Lattice constant c: calculated and measured

Ba2CoSi2O7 (P-421m). Calculations give 5.413 Å with r2SCAN, 5.419 Å with HSE06 and 5.46 Å with PBE+U. Measurements give 5.337 Å (293 K, diffraction).

CaAu2Si2 (I4/mmm). Calculations give 10.05 Å with r2SCAN, 10.05 Å with PBE and 9.979 Å with PBEsol. Experiment gives 10.02 Å (diffraction).

SrMgIn3 (I-4m2). Calculations give 12.64 Å with r2SCAN. In the lab it is 12.629 Å (single crystal, single-crystal X-ray diffraction).

Hg2NI (P63/mmc). Calculations give 11.41 Å with HSE06. Experiment gives 11.45 Å (diffraction).

Zr2Ga (I4/mcm). Calculations give 5.425 Å with HSE06, 5.367 Å with LDA and 5.42 Å with PBE0. In the lab it is 5.443 Å (CuAl2 type) and 5.437 Å (diffraction).

RuZn3 (I4/mmm). Calculations give 15.34 Å with r2SCAN and 15.33 Å with PBEsol. Experiment gives 15.548 Å (293 K, diffraction).

UNCl (P4/nmm). Calculations give 7.16 Å with rVV10 and 6.97 Å with PBEsol. In the lab it is 6.811 Å (diffraction).

vysotskite (PdS) (P42/m). Calculations give 6.67 Å with PBE, 6.577 Å with PBEsol and 6.531 Å with LDA. Experiment gives 6.63 Å (tetragonal).

rutile-type CrO2. Calculations give 2.924 Å with PBE0, 2.89 Å with PBEsol and 2.925 Å with PBE. In the lab it is 2.916 Å (rutile) and 2.91 Å (tetragonal).

Ti2FeRh5B2 (P4/mbm). Calculations give 3.03 Å with r2SCAN and 3.101 Å with PBE. Experiment gives 3.013 Å (298 K).

Sc2In (P63/mmc). Calculations give 6.28 Å with PBE, 6.288 Å with r2SCAN and 6.195 Å with PBEsol. Measurements give 6.3 Å (powder).

LuNi4P2 (P42/mnm). Calculations give 3.545 Å with PBEsol and 3.58 Å with PBE. In the lab it is 3.583 Å (powder X-ray diffraction).